Computed values

When the (11-3) surface of Sc2Zr3Ge4 in P21/c is calculated with DFT (PBEsol), the electron work function is 3.70 eV.
When monoclinic Rh2CoSe4 in C2/m, No. 12 is calculated with r2SCAN meta-GGA, the elongation of the equilibrium crystal shape is 1.19, the flatness of the Wulff polyhedron is 1.23, the fraction of the Wulff shape covered by the predominant {hkl} family is 47 %, the average surface energy γ_avg of the Wulff particle is 0.609 J/m², the 5 nm particle formation energy is -0.341 eV atom⁻¹ and the sphericity Ψ of the equilibrium particle shape is 0.86.
When monoclinic Pb2TeO5 in C2/c, No. 15 is calculated with r2SCAN meta-GGA, the atomic volume is 14.8 Å³/atom. Experiment gives it a volume of 14.66 Å³/atom (diffraction).
When cubic PdBe7Cd24Se32 in P-43m, No. 215 is calculated with r2SCAN+rVV10, the E_form is -0.70 eV atom⁻¹.
We ran DD-r2SCANH with spin-orbit coupling on monoclinic NaInW2O8 (sodium indium tungstate) in P2/c, No. 13 and found that its theoretical electronic band gap is 5.81 eV.
We ran r2SCAN meta-GGA on orthorhombic CuPd2La in Pnma, No. 62 and found that its theoretical density is 9.22 g/cm³, its energy relative to competing phases is 21 meV per atom, its E_coh per atom is 4.65 eV atom⁻¹ and its N(EF) is 0.33 per eV per atom.
We ran G₀W₀@r2SCAN on zinc-blende GaP in F-43m (start: r²SCAN) and found that its minimum direct G0W0 band gap (r2SCAN starting point) is 2.96 eV and its G₀W₀/r²SCAN gap difference Eg(direct) − Eg(fundamental) is 0.56 eV. In experiments on it, the smallest direct gap is 2.78 eV (zincblende, 300 K).
When arsenopyrite-type RuSbTe in P21/c, No. 14 is calculated with r2SCANh, the E_form is -0.44 eV atom⁻¹.
We ran r2SCAN meta-GGA on a dilute Ta impurity in cubic AlTi3C4 in Pm-3m, No. 221 and found that its solution energy of Ta is -4.22 eV, its solution energy of Ta referenced to its chemical potential at saturation is -2.30 eV and its ΔV per Ta atom is 2.9 Å^3.
When rhombohedral Rh3NiCe2 in R-3m, No. 166 is calculated with r2SCAN meta-GGA, the E_form is -0.68 eV atom⁻¹.
When CdI2-type zirconium ditelluride is calculated with rVV10, the theoretical density is 6.07 g/cm³, the energy relative to competing phases is -66 meV per atom and the N(EF) is 0.31 per eV per atom. In the lab, it shows a density of 6.38 g/cm³.
When half-Heusler LiMgSb in F-43m is calculated with HSE06 hybrid DFT, the theoretical electronic band gap is 1.66 eV.
We ran r2SCAN meta-GGA on the (100) surface of MnCo7Pd24 in Pm-3m and found that its surface energy per unit area is 1.70 J/m².
We ran r2SCAN meta-GGA on neutral V_O in tetragonal Ta2Ba3O7 in I4/mmm, No. 139 (O-rich) and found that its energy of formation is 6.45 eV.
When orthorhombic MoCeN2 in Pnma, No. 62 is calculated with r2SCAN meta-GGA, the E_form is -1.25 eV atom⁻¹.
When orthorhombic AlHg2CuSe4 in Pmn21, No. 31 is calculated with HSE06+D3, the theoretical smallest direct gap is 1.04 eV, the theoretical band gap with SOC is 0.96 eV, the theoretical density is 6.90 g/cm³ and the energy relative to competing phases is 12 meV per atom.
We ran HSEsol on orthorhombic Pd4RbCs7I24 in Fmm2, No. 42 and found that its E_form is -0.91 eV atom⁻¹.
We ran r2SCAN meta-GGA on the (10-11) surface of Sr3Sb2O8 in R-3m (remark: perhaps lowered by a distortion) and found that its surface energy per unit area is 0.62 J/m².
When monoclinic iron germanide(100) is calculated with r2SCAN meta-GGA, the O adsorption energy (r2SCAN) is 0.303 eV.
When monoclinic WV4Ti(010) in C2/m, No. 12 is calculated with r2SCAN meta-GGA, the electron work function is 4.61 eV.
When the (30-31) surface of BaPd5 in P6/mmm is calculated with r2SCAN meta-GGA, the surface energy per unit area is 1.25 J/m².
When Zr_Bi in tetragonal CoBiC3O3 in I41/amd, No. 141 is calculated with r2SCAN+rVV10, against HSE06's band edges, the donor ionisation energy (EC − ED) is 0.93 eV, the acceptor energy level EA measured from the top of the valence band is 1.84 eV, the ionization energy of the deepest defect level, measured from the nearer band edge is 0.93 eV, the defect luminescence band maximum is 1.42 eV and the defect capture barrier Eb (classical) is 1.20 eV.
When Ca3InN3 in P63/m is calculated with r2SCAN meta-GGA, the magnetization M is 0.00 μB/atom.
We ran r2SCAN meta-GGA on hexagonal Al3Ca in P63/mmc, No. 194 and found that its bulk modulus B is 63 GPa.
When orthorhombic CaSr2F6 in Immm, No. 71 is calculated with HSE06 hybrid DFT, the theoretical electronic band gap is 9.07 eV.
When orthorhombic Ir2Hf(311) in Cmmm, No. 65 is calculated with r2SCAN meta-GGA, the surface energy per unit area is 2.54 J/m².
We ran phonons alone in r2SCAN, at 300 K on orthorhombic Sc5PS4 in Immm, No. 71 and found that its r2SCAN electron mean free path at 300 K is 4.2 nm.
We ran an estimate of Ce³⁺'s light (r2SCAN+U ΔSCF and a learned potential's force constants) on monoclinic LuLiCl4 in P2/c, No. 13 and found that its Ce(III) luminescence Stokes shift (est.) is 0.16 eV and its estimated spectral width of each of the two luminescence bands of trivalent cerium at 300 K is 154 meV.
When pyrochlore V2Lu2O7(331) in Fd-3m, No. 227 is calculated with r2SCAN meta-GGA, the surface energy per unit area is 1.11 J/m².
We ran r2SCAN meta-GGA on Sc4SnN3 in P63/mmc and found that its atomic volume is 14.1 Å³/atom.
When cubic Al6Mg4O12S in I-43m, No. 217 is calculated with r2SCAN meta-GGA, the theoretical density is 2.58 g/cm³, the energy relative to competing phases is 45 meV per atom and the E_coh per atom is 5.92 eV atom⁻¹.
When orthorhombic Al9Ni2Y3 in Immm, No. 71 is calculated with r2SCAN meta-GGA, the atomic volume is 18.0 Å³/atom.